NbMoTi2Si4 (space group Pmm2); r2SCAN; E_form -0.38 eV per atom
ordered Fe3Ge0.5Si0.5 (space group P4/mmm), -1% equibiaxial strain in (001); SevenNet-0 (machine-learned potential); cell volume per atom 11.7 Å^3/atom
ordered Sc0.5Ga0.5N (space group R-3m), +0.5% equibiaxial strain in (10-10); PBE (remark: without LO-TO splitting); highest Γ-point phonon frequency 615 cm⁻¹
Ba2Au2CS (space group P-6m2), on the lattice of Ba2Ag2CS; PBEsol; density of states N(E) averaged over approximately EF ± 0.2 eV 0.177 states/eV per atom
4H-Ge (space group P63/mmc), +1.5% biaxial strain in the (10-10) plane; PBEsol; cell volume per atom 23.5 Å^3/atom; vs experimental value: unstrained Ge (Fd-3m): volume 22.64 Å³/atom (298 K, diffraction)
monoclinic InGaO3; PBEsol; shortest O–neighbor distance in the first coordination shell 1.830 Å; maximum distance from O to its first-shell neighbors 1.874 Å
CuGaCr4S8 (space group F-43m); MACE-MPA-0 (machine-learned potential); E_form -0.69 eV per atom
pyrochlore La2Ti2O7, +1% equibiaxial strain in (001); r2SCAN; cell volume per atom 13.0 Å^3/atom; vs experimental value: unstrained La2Ti2O7 (P21): volume 12.65 Å³/atom (diffraction)
Ga3AlSbPAs2 (space group Pm), -0.75% biaxial strain in the (001) plane; PBEsol; lattice constant a 5.665 Å; lattice parameter b 4.018 Å; c lattice constant 8.140 Å; ρ_calc 4.828 g/cm^3; average distance from each atom to its closest neighbor 2.428 Å; shortest Al–neighbor distance in the first coordination shell 2.391 Å
ordered Hf0.5Zr0.5Se2 (space group C2/m), shear strain of +6.75% between the [010] and [001] directions; PBE+D3(BJ); strain energy Es 15.85 meV/atom; tangential stress 3.027 GPa
Ta2W2MoN5 (space group C2), P = 4 GPa; PBEsol; density of states N(E) averaged over approximately EF ± 0.2 eV 0.400 states/eV per atom
HfZr2TiO8 (space group I-42m), [110] axis strained uniaxially by +0.5%; r2SCAN; mean transverse normal strain -0.267 %
Zn3Sn (space group I4/mmm); PBE; cell volume per atom 18.7 Å^3/atom
TiMoN2 (space group P-3m1); PBEsol; average vF 3.767 10⁵ m/s
NiPtCuAl (space group F-43m); PBE; E_form -0.45 eV per atom
Ba2BiTaO6 (space group R-3); PBE0@PBE; calculated bandgap 4.47 eV; vs experimental value: Ba2BiTaO6 (R-3): band gap 3.2 eV (film, 40 nm, optical absorption)
WC-type WN, +1.2% equibiaxial strain in (0001); PBE; lattice constant a 2.906 Å; c lattice constant 2.880 Å; ρ_calc 15.60 g/cm^3; average distance from each atom to its closest neighbor 2.211 Å; shortest W–neighbor distance in the first coordination shell 2.211 Å; maximum distance from W to its first-shell neighbors 2.211 Å; vs experimental value: unstrained WN (hexagonal, P-6m2): density 15940 kg/m³; unstrained WN (simple hexagonal, P-6m2): a = 2.893, c = 2.826 Å (298 K)
InGa2AlP4 (space group Amm2), -3% biaxial strain in the (100) plane; PBEsol (remark: doubtful); static dielectric constant κ 12.3
ZnNi3O4 (space group R-3m); PBEsol+U; maximum local spin moment 1.704 μB
Pb4GeSeTe4 (space group R3m); PBEsol (remark: doubtful); electron effective mass 0.12 m0
TaC (space group P6_3/mmc), NiAs-type starting geometry; PBEsol; cell volume per atom 11.5 Å^3/atom; vs experimental value: TaC (Fm-3m): volume 11.04 Å³/atom (diffraction)
Ru2NiCu2 (space group Immm); SevenNet-0 (machine-learned potential) (remark: doubtful: it relaxed to a cell whose proportions differ from the given one's by over 8%); E_form 0.16 eV per atom
Mg2PdZn (space group P4/mmm); revTPSS; E_form -0.38 eV per atom
AuCu3-type ScIn3 (space group Pm-3m); r2SCAN+rVV10; cell volume per atom 22.4 Å^3/atom; vs experimental value: volume 22.18 Å³/atom (diffraction)